First-principles data

AlBN2 (P3m1), at 6 GPa by TM → calculated band gap 4.1 eV
ThBaRb2Te4 (P2/m, monoclinic) by r²SCAN → calculated band gap 1.8 eV
hexagonal La2O3 by r2SCAN0 → calculated band gap 6.3 eV [experimental value: band gap = 5.4 eV (single crystal, optical absorption edge)]
ScLaO3 (R-3, rhombohedral), in the unit cell of LaYO3 by GGA-PBEsol → calculated band gap 3.8 eV [experimental value: unstrained ScLaO3 (Pnma): band gap = 6.0 eV (onset of optical conductivity)]
ordered In0.5Al0.25Ga0.25Se (Cm, monoclinic) by HSE → calculated band gap 1.3 eV
Cs2Mg2PBi (P4mm, tetragonal) by HSE → calculated band gap 1.3 eV
Zr4V3CrGe4 (C2/m) by optPBE-vdW → calculated band gap 0.0 eV
Ga4InBSb6 (P3m1, trigonal) by HSE → calculated band gap 0.0 eV